Simulation summary

rhombohedral VTaC2 in R-3m
functional: PET-OMAD-S (machine-learned potential)
volume: 9.9 Å^3/atom

AgZn2GaO4 in P2/m, at 4 GPa
functional: PBE+D3
volume: 11.1 Å^3/atom

rhombohedral SnCd2GeO6 in R3, lattice fixed to that of Zn2SnGeO6
functional: r2SCAN
calculated direct band gap: 2.586 eV

cubic AuSb2 in Fm-3m
functional: CHGNet 0.3.0 (machine-learned potential)
volume: 26.4 Å^3/atom
experimental value: volume = 24.57 Å³/atom (diffraction)

rhombohedral AgLiF2 in R-3m, [1-100] axis strained uniaxially by -3%
functional: r2SCAN
volume: 11.7 Å^3/atom

tetragonal NbSeF2 in P4/mmm
functional: SCAN
near-Fermi-level density of states (DOS, window half-width ≈ 0.2 eV): 0.529 states/eV per atom
mean Fermi speed: 4.639 10⁵ m/s

SnSe, sheet
functional: PBE
EA: 3.55 eV

Heusler Pd2MnGe
functional: r2SCAN
magnetization M: 1.06 μ_B/atom
experimental value: saturation moment per atom = 0.8 μB

tetragonal TiHfSr2O6 in P4/mmm
functional: PW91
ΔH_f: -3.42 eV per atom

hexagonal MgSiN2 in P-6m2
functional: HSE06
calculated direct band gap: 1.947 eV
experimental value: MgSiN2 (Pna21): smallest direct gap = 6.35 eV (film, optical transmittance)

YGe2InTe5 in P3m1
functional: rev-vdW-DF2
volume: 30.1 Å^3/atom

PbLi2Sn in Fm-3m
functional: PBE
density: 6.522 g/cm^3
mean nearest-neighbour distance: 3.040 Å
lattice parameter a: 7.021 Å
mean distance between the lead site and the 8 closest atoms: 3.040 Å

hexagonal NbTaC2 in P-6m2, -0.8% (0001) biaxial strain
functional: PBE
remark: without LO-TO splitting
maximum zone-center phonon frequency (no LO-TO splitting): 665 cm-1

tetragonal Ga2InB2N5 in I-4m2
functional: PBE0
calculated E_gap: 3.67 eV

calcite-type VBO3 in R-3c, +0.5% (0001) biaxial strain
functional: MACE-MPA-0 (machine-learned potential)
volume: 9.4 Å^3/atom
experimental value: unstrained VBO3 (R-3c): volume = 8.64 Å³/atom (diffraction)

rhombohedral SnAuTeSe in R3m
functional: PET-OMat-S (machine-learned potential)
bulk modulus B: 55 GPa

hexagonal CdMgNa2 in P6_3/mmc, under uniaxial strain of +4.5% in the [1-100] direction, other dimensions fixed
functional: LDA
mean nearest-neighbour distance: 3.040 Å
minimum first-shell distance around Cd: 2.933 Å
longest Cd bond length in the first coordination shell: 3.469 Å

BaTe3 in P-421m
functional: r2SCAN
remark: doubtful
ε(0): 20.6

CoSn in Pm-3m
functional: PBEsol
lattice parameter a: 3.103 Å
density: 9.872 g/cm^3
mean nearest-neighbour distance: 2.687 Å

AlB2P3 in Cmcm
functional: r2SCAN
calculated E_gap: 0.69 eV

cubic Ta6GeSi in Pm-3, -1% (001) biaxial strain
functional: PBEsol
volume: 16.3 Å^3/atom

Ga2PAs in P3m1, +4.5% biaxial strain in the (0001) plane, other dimensions held
functional: GFN1-xTB (tight binding)
strain energy E_s: 39.46 meV per atom
direction-averaged in-plane stress σ_ip (positive for tension): 5.445 GPa

cubic TiZr3N4 in Pm-3m
functional: SevenNet-0 (machine-learned potential)
ΔH_f: -1.69 eV per atom

rhombohedral W2Sr3O9 in R-3c
functional: LDA
ΔH_f: -3.00 eV per atom

SnO, nanosheet
functional: r2SCAN
calculated direct band gap: 3.643 eV

tetragonal Ge3C in P-4m2
functional: PBEsol
ΔH_f: 0.53 eV per atom

tetragonal ZrSnBa2O6 in P4/mmm
functional: PBEsol
lowest optical-branch frequency at the BZ center (negative for an imaginary mode): 83.44 cm-1
average ε_∞: 4.769
static refractive index n(0) averaged over directions: 2.184
optical birefringence (extraordinary minus ordinary): 0.006

hexagonal Be2Li2AsSb in P-6m2
functional: PBEsol
Debye temperature from elastic wave velocities: 372.8 K

half-Heusler PtTiGe, -1% (111) biaxial strain
functional: PBEsol
lattice parameter a: 5.896 Å
density: 10.23 g/cm^3
mean nearest-neighbour distance: 2.548 Å
minimum first-shell distance around Pt: 2.548 Å
longest Pt bond length in the first coordination shell: 2.570 Å
strain perpendicular to the (111) plane: 0.809 %
experimental value: unstrained PtTiGe (F-43m): a = 5.935 Å (powder, diffraction)

cubic NbTiLaLiO6 in F-43m
functional: PBEsol
near-Fermi-level density of states (DOS, window half-width ≈ 0.2 eV): 0.207 states/eV per atom

hexagonal BN, [1-100] axis strained uniaxially by -3%
functional: PBEsol
remark: doubtful: the cell may not be fully relaxed
calculated E_gap: 3.49 eV
experimental value: unstrained BN (hexagonal, P63/mmc): band gap = 5.95 eV (single crystal, direct)

rhombohedral Sn2CdMgO6 in R3, +2% (0001) biaxial strain
functional: HSE06@PBE
calculated E_gap: 3.07 eV